DFT results

## MnIr<sub>2</sub>Al<sub>4</sub>, thin (0001)-oriented layer, ≈13-Å-thick layer, indices in the ordered crystal's lattice basis
DFT (r2SCAN) results
work function: 4.2 eV

## hexagonal Ti<sub>7</sub>Nb<sub>3</sub>Ga<sub>3</sub>Sb<sub>3</sub> in P-62m, neutral vacant Ti site (Va<sub>Ti</sub>) (8-fold site), 32 atoms per supercell
r2SCAN+SOC results
density of states within about 0.4 eV of the Fermi level: 0.826 states/eV per atom

## rutile germanium(IV) oxide in P4<sub>2</sub>/mnm, Te dopant on a Ge site (Te<sub>Ge</sub>), substitution level 1/16
DFT (PBEsol) results
computed widest gap near the Fermi level: 0.846 eV
computed gap between filled and empty levels: 0.846 eV
experiment: undoped GeO2 (rutile, P42/mnm): band gap 4.68 eV (10 K, optical absorption)

## tetragonal La<sub>2</sub>Rh<sub>3</sub>GaSi<sub>4</sub> in P-4m2, neutral vacant Rh site (Va<sub>Rh</sub>) (5-fold site), 30 atoms per supercell
r2SCAN+SOC results
density of states within about 0.4 eV of the Fermi level: 0.463 states/eV per atom